Sc5YN6 (space group P2/m, monoclinic) was studied in SevenNet-l3i5+D3(BJ) (machine-learned potential), where its lowest optical phonon at the zone centre (negative if imaginary) equals 158.4 cm⁻¹.

Within DFT-PBE, In2Al5As5Sb2 (space group R3m, rhombohedral) (+2% biaxial strain in the (0001) plane) is found to have a strain normal to the (0001) plane of -0.981 %.

Within PET-OMat-S (machine-learned potential), ordered Ta1.5Nb0.5O5 (space group Pm, monoclinic) (+1% uniaxial strain along [001]) is found to have a volume of 14.3 Å³/atom.

Within GFN1-xTB (tight binding), 2H-WSe2 (space group P6_3/mmc, hexagonal) (+2% uniaxial strain along [1-100]) is found to have a volume of 19.1 Å³/atom. When unstrained WSe2 (P63/mmc) is measured, the volume is 20.26 Å³/atom (diffraction).